Calculated properties

According to revTPSS, CsCl-type TmCd (Pm-3m) has a unit cell dimension a of 3.642 Å. Experimentally, it has a = 3.663 Å (CsCl type, 298 K). According to PBE+D3, BiO(IO3) (Pca21) has a unit cell dimension a of 5.650 Å, a unit cell dimension b of 11.100 Å and a c-axis lattice parameter of 5.730 Å. As measured, BiO(IO3) (Pca21) has a = 5.658, b = 11.039, c = 5.748 Å (296 K, diffraction, on the paper's own axes). According to r²SCAN0, CsErZnSe₃ (#63) has a unit cell dimension a of 4.120 Å, a unit cell dimension b of 16.046 Å and a c-axis lattice parameter of 10.871 Å. Measurements on it find a = 4.117, b = 15.816, c = 10.857 Å (153 K, diffraction, on the paper's own axes). According to BEEF-vdW, cubic lead(II) fluoride has a unit cell dimension a of 6.060 Å. In the lab, PbF2 (Fm-3m) shows a = 5.927 Å (β, fluorite type).